DFT results

| Formula | Space group | Case | Functional | Calculated Eg [eV] | measured |
|---|---|---|---|---|---|
| GaAlCr₅Mo | Pmm2, no. 25 | ε_biax = +1.2% in the (001) plane | GAM | 0.00 | - |
| AlGaCo | P4₂/mmc, no. 131 | uniaxial strain ∥ [001]: +1% | r²SCAN | 0.00 | - |
| ScIn2SiS2 | C2/c | - | BEEF-vdW | 0.00 | - |
| Ag₄TiMg | Cmmm, no. 65 | under uniaxial strain of +1.5% in the [100] direction, other dimensions fixed | HSE | 0.00 | - |
| VW₃S₇Te | P3m1, no. 156 | alternating spin-up and spin-down (101̄0) planes | rev-vdW-DF2 | 0.00 | - |
| Li3NbO4 | I-43m | - | evGW@r2SCAN | 7.00 | - |
| Pt₂Sn₃S₁₀ | P3̄m1, no. 164 | - | rev-vdW-DF2 | 0.23 | - |
| Y₂Si₂O₇ (yttrium disilicate) | Fd3̄m, no. 227 | uniaxial strain ∥ [110]: +0.5% | HSE | 6.66 | - |
| Ga₃In₂P₄As | Cm, no. 8 | at p = 2 GPa | GW (G0W0@r2SCAN) | 1.93 | - |
| InCuSbS₄ | Imma, no. 74 | - | GGA-PBEsol | 0.00 | - |
| Zn₃Hg₂S₄Se | I4̄m2, no. 119 | - | HSE03 | 1.53 | - |
| YGeTaO₆ | P312, no. 149 | (0001) plane strained biaxially by -3%, remaining dimensions unchanged | HSE | 5.56 | - |
| CuPtBa₂ | R3m, no. 160 | ε_biax = -0.75% in the (0001) plane | HSE | 0.00 | - |
| MnFeCoNi5 | P4/mmm | - | PBEsol+DMFT | 0.00 | - |
| Sn₂PbSrO₆ | I4̄2m, no. 121 | - | r²SCAN | 2.21 | - |
| NaCl-type mercuric oxide | - | at p = 8 GPa | HSE | 0.00 | HgO (Pnma) at ambient pressure: band gap = 2.19 eV (powder, photoconductivity) |
| Ga₂In₅PSb₆ | R3m, no. 160 | ε_biax = -2% in the (0001) plane | GGA-PBEsol | 0.00 | - |
| Pt₂VSSe₅ | P3m1, no. 156 | - | PBEsol+DMFT | 0.00 | - |
| ordered ZnS₀.₂₅Te₀.₇₅ | P3m1, no. 156 | - | WC | 0.37 | - |
| Hf2MoWO10 | Pm | -0.5% biaxial strain in the (001) plane | r2SCAN+rVV10 | 1.23 | - |
| BaSnF6 | Fm-3m | -1.6% biaxial strain in the (111) plane | evGW@r2SCAN | 11.84 | - |
| Zn₅MgTe₆ | P3m1, no. 156 | - | GGA-PBEsol | 1.30 | - |
| BiLi₅O₅ | C2/m, no. 12 | - | TASK | 2.50 | - |
| Al₆InP₆Sb | R3m, no. 160 | - | HSE | 0.55 | - |